antiperovskite Fe3RhN, -1% biaxial strain in the (001) plane / GGA-PBE / crystallographic density D_x 8.392 g/cm3 / average nearest-neighbor distance 2.069 Å / shortest Fe–X distance (X in the first shell) 1.905 Å / longest Fe–neighbour distance in the first coordination sphere 1.940 Å / ε_zz (z normal to the (001) plane) 0.834 %
Cs-I, -1.5% biaxial strain in the (111) plane / DFT-LDA / calculated band-gap energy 0.00 eV [expt.: unstrained Cs (bcc, Im-3m): band gap 0 eV (a metal, no gap)]
monoclinic ordered GaP0.75As0.25 [Cm, no. 8], +3% uniaxial strain along [010] / GGA-PBE / m_e* 0.08 m_0
LaHfTaO6 [P312] / GGA-PBE / crystallographic density D_x 7.542 g/cm3 / average nearest-neighbor distance 2.069 Å / lattice parameter along the a axis 5.415 Å / c lattice constant 5.154 Å / ⟨d⟩ from the Hf site to its 6 NNs 2.085 Å
rhombohedral GaAlO3 (gallium aluminum oxide) [R3c, no. 161], at 10 GPa / HSE06@PBE / calculated smallest valence-to-conduction band gap at the same k-point 6.248 eV [expt.: GaAlO3 (alloy, R-3c): band gap 6.45 eV (film, XPS energy-loss onset)]
GaSbSeTe2, two-dimensional (2D) nanosheet / r²SCAN (remark: doubtful) / EA 5.00 eV
tetragonal InBN2 [P-4m2, no. 115], +1.5% uniaxial strain along [110] / PET-MAD-S 1.6 (machine-learned potential) / atomic volume 10.0 Å3/atom
TiTaNbC3 [Pm], +1.5% shear strain between [001] and [100] / GGA-PBEsol / DOS within ~0.4 eV of E_F 0.320 states/eV per atom / strain energy per atom 1.896 meV/atom / shear stress component 3.822 GPa
monoclinic Ta4CoNi3Si4 (tantalum cobalt nickel silicide) [Pm, no. 6] / MACE-MPA-0 (machine-learned potential) / incompressibility 247 GPa
trigonal InGaNSb [P3m1, no. 156] / DFT-LDA (remark: doubtful) / average band velocity magnitude at E_F 4.349 10⁵ m/s
orthorhombic WO3 (tungsten oxide) [Cmcm, no. 63], +4.5% shear strain between [001] and [100] / GGA-PBE (remark: without LO-TO splitting) / highest Γ-point phonon frequency 968 cm^-1
RbPbIClBr [Pmmm] / PET-MAD-S 1.6 (machine-learned potential) / incompressibility 20 GPa
monoclinic PdNi3Si4 (palladium nickel silicide) [Pm, no. 6], +0.5% uniaxial strain along [100] / GFN1-xTB (tight binding) (remark: doubtful: it relaxed to a cell whose proportions differ from the given one's by over 8%) / strain energy per atom 0.028 meV/atom / uniaxial stress σ (positive in tension) 0.446 GPa
Ga5P2As3 [R3m] / DFT-LDA / calculated smallest valence-to-conduction band gap at the same k-point 0.694 eV [expt.: GaAs0.6P0.4 (alloy, F-43m): band gap 1.91 eV (300 K)]
monoclinic Al2GeSiO7 [Cm, no. 8] / mBJ / calculated band-gap energy 5.44 eV
WMoS2Se2 [P-6m2], at 4 GPa / PBE+D3(BJ) / lattice parameter along the a axis 3.177 Å / c lattice constant 11.97 Å / crystallographic density D_x 7.964 g/cm3 / average nearest-neighbor distance 2.456 Å / shortest Se–X distance (X in the first shell) 2.512 Å / longest Se–neighbour distance in the first coordination sphere 2.512 Å